compound & symmetry & system & functional & calculated band gap [eV] & measured \\
\hline
wurtzite CdTe & P6$_3$mc & [0001]–[11$\bar{2}$0] shear strain: +4.5% & HSE06 hybrid DFT & 1.5 & CdTe (P63mc): band gap 1.47 eV (film, UV-Vis absorption) \\